crystal	space group	functional	volume [Å³ per atom]	lab value
rhombohedral BFO	R3c, #161	BLYP	13.6	volume = 12.48 Å³/atom (diffraction)
chalcopyrite silver indium diselenide	I-42d, #122	r2SCANh	28.0	volume = 27.27 Å³/atom (diffraction)
platinum boride (Pt2B)	P6_3/mmc, #194	DFT-PBEsol	12.6	-
iridium germanide (IrGe)	Pnma, #62	MS2	15.2	volume = 15.37 Å³/atom (diffraction)